According to LDA, Ge substituting for P in In1 P1 S4 [I-4] (1 out of 5) has a calculated maximum gap around the Fermi energy of 2.152 eV and a calculated electronic gap between occupied and empty levels of 0.000 eV. As measured, undoped In1 P1 S4 (I-4) has a band gap of 3.44 eV.

According to HSE06, Sb2 Se2 Te1 [R-3m] has a calculated maximum gap around the Fermi energy of 0.405 eV and a calculated electronic gap between occupied and empty levels of 0.405 eV.